Calculated properties

compound; space group; case; theory; remark; result; lab value
Pd7Cu; #225; -; vdW-DF3-opt1; -; bulk modulus 195 GPa; -
ordered Cd0.5Hg0.25Zn0.25Se; #115; -; GGA-PBEsol; -; volume 26.8 Å³ per atom; -
ordered Ba0.25Sr0.75NiSi; #107; -; HSEsol; -; density of states within about 0.4 eV of the Fermi level 0.504 states/eV per atom; -
Cr6MnCoSn4; #107; -; PBEsol+DMFT; -; "largest lasting moment of a d shell in the paramagnet 1.605 μB; largest instantaneous moment of a d shell 2.484 μB; mass enhancement of the quasiparticles 2.226"; -
ordered SnS1.25Se0.75; #156; -; rVV10; -; volume 24.9 Å³ per atom; -
Pb2In2STe4; #164; -; DFT-LDA; -; volume 29.2 Å³ per atom; -
ZnTe; #181; -; bond-order (force field); "doubtful: it relaxed to a cell whose proportions differ from the given one's by over 8%; without LO-TO splitting"; top optical phonon 252 cm⁻¹; ZnTe (zinc blende, F-43m): highest zone-centre phonon = 177 cm⁻¹ (single crystal, 300 K, off-resonance Raman)
ZrTaSnSe6; #156; -; SCAN+rVV10; -; density of states within about 0.2 eV of the Fermi level 0.287 states/eV per atom; -
Rh3PdGa2; P2/m; -; HISS; -; calculated band gap 0.00 eV; -
Na2AgNbO4; #121; -; GGA-PBEsol; -; "lowest optical phonon at the zone centre (negative if imaginary) 46.04 cm⁻¹; mean electronic relative permittivity 3.446; long-wavelength refractive index (mean over directions) 1.856; birefringence (extraordinary less ordinary index) -0.243"; -
VTl2F4; #139; biaxially strained by +1.6% in the (001) plane; r2SCAN meta-GGA; -; strain normal to the (001) plane -1.460 %; -
CsHgInF6; #149; -; GGA-PBEsol; -; "shear modulus (Hill average) 7.95 GPa; Young's modulus (Hill average) 21.61 GPa; elastic constant C11 49.67 GPa; elastic constant C12 35.44 GPa; elastic constant C13 16.55 GPa"; -
ordered CaSe0.8Te0.2; #71; -; GGA-PBEsol; doubtful; mean electron mass 0.37 electron masses; -
Rh7Ga; #225; under uniaxial strain of +2.4% in the [001] direction, other dimensions fixed; r2SCAN meta-GGA; -; calculated band gap 0.00 eV; -
NaCa2BiO; P4/mmm; -; r2SCAN meta-GGA; -; volume 21.8 Å³ per atom; -
RbAu; #187; -; DD-r2SCANH; -; calculated smallest direct gap 3.647 eV; -
HfSn3S7Se; #160; -; HSE06 hybrid DFT; -; calculated band gap 1.48 eV; -
HfNb3AuIn; #1; -; PET-MAD-S 1.6 (machine-learned potential); without LO-TO splitting; top optical phonon 213 cm⁻¹; -
InAl3N3As; R3m; +1.5% biaxial strain in the (0001) plane; optB86b-vdW; -; density of states within about 0.2 eV of the Fermi level 0.109 states/eV per atom; -
Pb3Ga3Ge2SbO14; #150; -; HSE06 hybrid DFT; -; energy of formation -1.64 eV per atom; -
BaCu2; P6/mmm; -; r2SCAN meta-GGA; without LO-TO splitting; top optical phonon 150 cm⁻¹; -
RbHg4P2Bi; #166; -; GGA-PBEsol; -; "elastic constant C33 50.16 GPa; elastic constant C44 6.70 GPa; Poisson's ratio (Hill average) 0.344; longitudinal speed of sound in a polycrystal 2.518 km/s; transverse speed of sound in a polycrystal 1.228 km/s; elastic Debye temperature 135.3 K"; -
Heusler Co2FeSn; Fm-3m; -; RPA@PBEsol; doubtful: it includes the strain energy of another functional's geometry; energy of formation -0.08 eV per atom; -
MnIrCo4; #216; -; TM; -; calculated band gap 0.00 eV; -
ordered CaSe0.5Te0.5; #187; -; AFQMC; -; cohesive energy 4.003 eV/atom; -
ordered Ga0.8Al0.2N; #119; -; PET-OMAD-S (machine-learned potential); -; "mean lattice thermal conductivity at 300 K 98.01 W/(m K); lattice thermal conductivity across the c axis at 300 K 113.3 W/(m K); mean lattice thermal conductivity at 300 K with a single isotope of each element 107.9 W/(m K)"; -
ZnP2; #164; -; MS2; -; "density of states within about 0.2 eV of the Fermi level 0.272 states/eV per atom; mean Fermi velocity 9.540 10⁵ m/s"; -
SrAg2Ga; #166; uniaxially strained by +0.8% along [1-100]; OFR2; -; "density of states within about 0.2 eV of the Fermi level 0.488 states/eV per atom; mean Fermi velocity 6.869 10⁵ m/s"; -
ordered Cs0.5Rb0.5LaO2; #187; biaxially strained by -1.5% in the (0001) plane; r2SCAN+D3(BJ); -; static permittivity 16.8; -
NbPt2; #139; -; GAM; -; energy of formation -0.52 eV per atom; -
Ag3RbS2; #115; under an applied pressure of 0.5 GPa; r2SCAN meta-GGA; -; volume 23.4 Å³ per atom; Ag3RbS2 (C2/m) at ambient pressure: volume = 23.08 Å³/atom (diffraction)
Ca4La4IrRu; #139; biaxially strained by -0.5% in the (001) plane; r2SCAN meta-GGA; -; lowest optical phonon at the zone centre (negative if imaginary) -45.04 cm⁻¹; -